Calculated properties

Compound, Symmetry, System, Theory, Remark, Result, expt.
trigonal La3LuO6, P3m1, "(11-20)-oriented surface, d_slab = 5.8 Å", GGA-PBE, -, IP 3.83 eV, -
PbZrBr6, P312, "sheet, 2 layers", HSE06@PBE, -, electron affinity χ 3.52 eV, -
orthorhombic PbSn3O8, Cmmm, "neutral O vacancy (site 1 of 3), vs. pure elements, 24 atoms/cell", vdW-DF-cx, -, formation enthalpy 2.48 eV, -
BiSbSeTe2, -, two-dimensional (2D) nanosheet, GGA-PBEsol, -, IP 5.12 eV, -
tetragonal SrHfO3, I4/mcm, -, GGA-PBEsol, -, cell volume per atom 13.4 Å³ per atom, -
monoclinic ordered Hf0.5Zr0.5O2, Pc, "(010)-oriented surface, d_slab = 10.5 Å", PBE0@PBE, -, theoretical smallest direct gap 6.561 eV, -
SnSi2, I41/amd, -, GGA-PBE, -, theoretical electronic band gap 0.00 eV, -
tetragonal Hf3Ge2, P4/mbm, -, GGA-PBE, -, N(E) within ~0.4 eV of EF 0.593 states/eV per atom, -
rhombohedral ordered Al1.5In0.5O3, R3, -, DFT-LDA, -, me* 0.35 m0, -
ilmenite-type LiAsO3, -, "neutral Li vacancy, vs. pure elements, 40 atoms/cell", PET-OMat-S (machine-learned potential), -, formation enthalpy 5.11 eV, -
trigonal ordered Hf0.5Zr0.5SSe, P-3m1, "neutral antisite S on the Se sublattice, vs. pure elements, 24 atoms/cell", r²SCAN+D3(BJ), -, formation enthalpy -0.50 eV, -
cubic CoNi3Si8, Pm-3m, "neutral antisite Ni on the Si sublattice, vs. pure elements, 24 atoms/cell", MS2, doubtful: it includes the strain energy of another functional's geometry, formation enthalpy 0.34 eV, -
trigonal ordered Ga0.25Al0.75N, P3m1, "(11-20)-oriented surface, d_slab = 4.7 Å", GGA-PBE, -, theoretical smallest direct gap 1.736 eV, "Ga0.25Al0.75N (alloy, wurtzite, P63mc): band gap 5.25 eV (film, 300 K, deep-UV photoluminescence)"
rhombohedral Hf2Zr2CN3, R-3m, "O-for-N substitution (next to 3 Hf and 3 Zr), substituted fraction x = 1/12", GGA-PBE, -, unit-cell edge length a 3.252 Å; c-axis lattice parameter 31.89 Å; average distance from the dopant site to its 6 nearest neighbors 2.378 Å; relative change in volume per atom 0.121 %, -
tetragonal FePtGa2, P4/mmm, "(110)-oriented surface, d_slab = 4.2 Å", GGA-PBEsol, doubtful, average nearest-neighbor distance 2.477 Å; height difference between the highest and lowest nuclei in the film 2.578 Å; minimum atomic pair distance r_min 2.443 Å, -
CuAl2O4, I41/amd, "Co substituting for Cu, 1 in 4", GGA-PBE, -, N(E) within ~0.4 eV of EF 0.406 states/eV per atom; spin polarisation in the vicinity of the Fermi level -81.56 %; net magnetic moment of the simulation cell (spin only) 5.97 μ_B; maximum spin magnetic moment on a single atom 2.795 μ_B, -
rutile MoO2, P42/mnm, "In substituting for Mo, 1 in 8", GGA-PBE, -, N(E) within ~0.4 eV of EF 0.431 states/eV per atom; spin polarisation in the vicinity of the Fermi level 49.52 %; net magnetic moment of the simulation cell (spin only) 12.66 μ_B; maximum spin magnetic moment on a single atom 1.814 μ_B, -
MgEu, Pm-3m, "(110) surface, 11.3 Å film", PW91, doubtful, N(E) within ~0.2 eV of EF 1.438 states/eV per atom; spin polarisation in the vicinity of the Fermi level 41.30 %, -
anatase-type SnO2, -, "(001)-oriented surface, d_slab = 10.4 Å", LAK, -, electron affinity χ 6.38 eV, "SnO2 (rutile, P42/mnm): electron affinity 4.5 eV (approximate, from conduction band minimum versus vacuum)"
TiCo, P4/mmm, -, GGA-PBEsol, -, net magnetic moment μ 0.32 μ_B/atom, -
ordered GaTe0.25Se0.25S0.5, -, two-dimensional (2D) nanosheet, MS2, doubtful, electron affinity χ 3.87 eV, -
triclinic O3I, P-1, "two-dimensional (2D) nanosheet, 1-layer", PBE0@PBE, -, theoretical smallest direct gap 4.157 eV, -
monoclinic Al5GaSb6, Cm, "(010)-oriented surface, d_slab = 19.8 Å", PET-OMat-S (machine-learned potential), -, surface energy γ 0.54 J/m², -
Mo4S3Te5, Pm, "sheet, 1 layer", PBE+D3(BJ), -, formation energy from the elements -0.35 eV atom⁻¹, -